crystal & space group & method & result & expt. \\
\hline
Al4 Mn1 Ni1 O9 & Cc & r²SCAN+U & shear modulus 143 GPa; Young's modulus 358 GPa & - \\
B1 Gd1 Mg1 O4 & Pnma & r2SCAN meta-GGA & shear modulus 82 GPa; Young's modulus 213 GPa & - \\
B2 C1 Y1 & Pbam & r2SCAN meta-GGA & shear modulus 148 GPa; Young's modulus 350 GPa & - \\
Al3 Fe1 Ti2 & R-3m & r2SCAN meta-GGA & shear modulus 100 GPa; Young's modulus 236 GPa & - \\
ZnThSe3 & Cmcm & r2SCAN meta-GGA & shear modulus 31 GPa; Young's modulus 83 GPa & - \\
Ag3 Pd1 & Pmm2 & r2SCAN meta-GGA & shear modulus 35 GPa; Young's modulus 96 GPa & - \\
TaMo4Ga & Cmmm & r2SCAN meta-GGA & shear modulus 77 GPa; Young's modulus 208 GPa & - \\
Ge1 La1 Ni1 & I4_1md & r2SCAN meta-GGA & shear modulus 34 GPa; Young's modulus 90 GPa & - \\
ZnSbO3F & P-1 & r²SCAN+rVV10 & shear modulus 69 GPa; Young's modulus 182 GPa & - \\
Bi2Zr5O13 & P-1 & r2SCAN meta-GGA & shear modulus 82 GPa; Young's modulus 215 GPa & - \\
In2 Na1 Pt1 & Fm-3m & r²SCAN+rVV10 & shear modulus 30.1 GPa; Young's modulus 81 GPa & - \\
Ga1 P1 S1 Zn1 & Pmn2_1 & r2SCAN meta-GGA & shear modulus 45 GPa & - \\
Br1 N3 Sc4 & P6_3/mmc & r²SCAN+rVV10 & shear modulus 89 GPa; Young's modulus 219 GPa & - \\
Li1 N2 Re1 & P6_3/mmc & r2SCAN meta-GGA & shear modulus 134 GPa; Young's modulus 328 GPa & - \\
Ni1 Rh2 Ti1 & P4_2/mmc & r2SCAN meta-GGA & shear modulus 120 GPa; Young's modulus 307 GPa & - \\
Ba2CdAs2 & Ibam & r2SCAN meta-GGA & shear modulus 18 GPa; Young's modulus 46 GPa & - \\
C1 Si1 & Pnma & r2SCAN meta-GGA & shear modulus 193 GPa; Young's modulus 449 GPa & C1 Si1 (phase not stated): shear modulus = 179 GPa (ceramic, 293 K, sintered); C1 Si1 (α, P63mc): Young's modulus = 483 GPa \\
O7 Pb1 V2 & C2 & r²SCAN+U & shear modulus 30 GPa; Young's modulus 79 GPa & - \\
P4 Ta3 V1 & Pmm2 & r2SCAN meta-GGA & shear modulus 126 GPa; Young's modulus 314 GPa & - \\
Ba4 Ca1 In1 Pt2 & I4/mcm & r2SCAN meta-GGA & shear modulus 10 GPa; Young's modulus 26 GPa & - \\
K3PO4 & Pnma & r2SCAN meta-GGA & shear modulus 15 GPa; Young's modulus 40 GPa & - \\
O7 Si2 Y2 & Fd-3m & r2SCAN meta-GGA & shear modulus 143 GPa; Young's modulus 360 GPa & O7 Si2 Y2 (C2/m): shear modulus = 65 GPa; O7 Si2 Y2 (beta (type C), C2/m): Young's modulus = 188 GPa (ceramic, 300 K, nanoindentation) \\
O2 Ti1 & Pmmn & r²SCAN+rVV10 & shear modulus 60 GPa; Young's modulus 145 GPa & O2 Ti1 (tetragonal): shear modulus = 113 GPa (polycrystal, 293 K), Young's modulus = 280 GPa \\
Ni6 Pt5 & P1 & r2SCAN meta-GGA & shear modulus 87 GPa; Young's modulus 229 GPa & - \\
O1 S2 Se1 Si2 & P-4n2 & r2SCAN meta-GGA & shear modulus 18 GPa; Young's modulus 40 GPa & - \\
β-Sr2SiO4 & P2_1/c & r2SCAN meta-GGA & shear modulus 50 GPa; Young's modulus 126 GPa & - \\
Cs1 S6 Ta3 & P6_3/mcm & r2SCAN meta-GGA & shear modulus 22 GPa; Young's modulus 56 GPa & - \\
Ga3 S3 Si4 & P-3m1 & r²SCAN+rVV10 & shear modulus 29 GPa; Young's modulus 72 GPa & - \\
ThCo2CAs & Cmcm & r2SCAN meta-GGA & shear modulus 82 GPa; Young's modulus 208 GPa & - \\
H1 Li2 O4 V1 & P2_1 & r²SCAN+rVV10 & shear modulus 20 GPa; Young's modulus 52 GPa & - \\
Co16 Fe7 Na1 P1 Sn7 & F-43m & r2SCAN meta-GGA & shear modulus 85 GPa; Young's modulus 219 GPa & - \\
Cs3 Cu1 S4 Se1 W1 & P2_1/m & DFT (PBEsol) & shear modulus 4 GPa; Young's modulus 11 GPa & - \\